First-principles data

WVSeTe3 (P3m1) (on the lattice of WMoSeTe3) was studied in rev-vdW-DF2, where its largest spin moment on one atom equals 0.796 μB.

sodium bismuth fluoride (NaBiF4) (R-3m, #166) was studied in r2SCAN+D3(BJ), where its volume equals 15 Å³/atom.

SnGe2O6 (C2, #5) was studied in revPBE+D3 (remark: doubtful: it includes the strain energy of another functional's geometry), where its energy of formation equals -1.4 eV/atom.

Pt4SiGe3 (Pm, #6) (at 6 GPa) was studied in SevenNet-l3i5 (machine-learned potential), where its volume equals 16 Å³/atom.

Within PET-OMat-S (machine-learned potential), Ca3Mn2O7 (Cmc21) (-1.5% uniaxial strain along [001]) is found to have an energy relative to the unstrained cell of 1.188 meV/atom and a uniaxial stress, positive in tension of -2.198 GPa.

Ga2PAs (P3m1, #156) (+0.8% biaxial strain in the (0001) plane) was studied in GFN1-xTB (tight binding) (remark: without LO-TO splitting), where its top optical phonon equals 299 cm-1.

orthorhombic WSnO4 (-2.4% biaxial strain in the (010) plane) was studied in GGA-PBEsol, where its mean electron mass equals 0.91 m_e.

Within PBE0, TaNbO5 (Pm, #6) (-2.25% uniaxial strain along [100]) is found to have a calculated smallest direct gap of 4.303 eV.

Within GGA-PBEsol, K4ZrCO6 (C2, #5) (on the lattice of K4TiCO6) is found to have a mean electron mass of 0.59 m_e.

A 2D sheet of GeBrI was studied in GGA-PBEsol, where its calculated band gap equals 2.2 eV.

WTaSi2 (Pmc21) was studied in LAK, where its density of states within about 0.2 eV of the Fermi level equals 0.504 states/eV per atom.

LaYSc2O6 (R32, #155) was studied in SevenNet-0 (machine-learned potential), where its volume equals 13 Å³/atom.

As measured, InTe (tetragonal TlSe-type, I4/mcm) has a band gap of 0.4 eV (77 K, scanning tunnelling spectroscopy). indium monotelluride (InTe) (R3m, #160) was studied in PBE+D3(BJ), where its calculated smallest direct gap equals 0.229 eV.

FeTaSe4 (P-6m2, #187) (on the lattice of FeTaS4) was studied in LDA, where its density of states within about 0.2 eV of the Fermi level equals 0.702 states/eV per atom, its spin polarisation near the Fermi level equals -8.07 % and its largest spin moment on one atom equals 1.419 μB.

W2SSe3 (Pmn2_1, #31) (-1.5% biaxial strain in the (001) plane) was studied in PBE+D3(BJ) (remark: doubtful), where its mean electronic relative permittivity equals 12.73 and its long-wavelength refractive index (mean over directions) equals 3.568.

L10 MnNi (P4/mmm, #123) (at 9 GPa) was studied in GGA-PBEsol, where its net moment equals 0.0 μB/atom.

When unstrained Na3Sb (α, P63/mmc) is measured, the band gap is 1.1 eV. hexagonal sodium antimonide (-2.4% biaxial strain in the (11-20) plane) was studied in GGA-PBEsol, where its calculated band gap equals 0.5 eV.

Within r²SCAN, Ge3Si (P-3m1, #164) is found to have a volume of 22 Å³/atom.

Within PET-OMAD-S (machine-learned potential), ZrNb2IrSi4 (Pm, #6) is found to have a volume of 15 Å³/atom.

Cu2SSe (P3m1) (+0.75% biaxial strain in the (0001) plane) was studied in LDA, where its strain normal to the (0001) plane equals -0.387 %.

WTaCSi (R3m, #160) was studied in r²SCAN, where its density equals 12.40 g/cm³, its mean distance to the nearest neighbour equals 2.272 Å, its lattice constant a equals 3.105 Å, its lattice constant c equals 19.47 Å and its mean distance from the Ta site to its 3 nearest neighbours equals 2.169 Å.

BaSr2Sn3O9 (P4/mmm, #123) (+1.6% biaxial strain in the (001) plane) was studied in GGA-PBEsol, where its energy relative to the unstrained cell equals 6.541 meV/atom and its mean in-plane stress, positive in tension equals 4.930 GPa.

Pb3C2Ge (I-4m2) was studied in GGA-PBE, where its density equals 8.372 g/cm³, its mean distance to the nearest neighbour equals 2.435 Å, its lattice constant a equals 3.938 Å, its lattice constant c equals 18.37 Å and its mean distance from the Pb site to its first shell of neighbours equals 2.370 Å.

Ga2Al2N3As (Cm, #8) (+1.5% uniaxial strain along [001], other dimensions held) was studied in r²SCAN, where its density of states within about 0.2 eV of the Fermi level equals 0.054 states/eV per atom.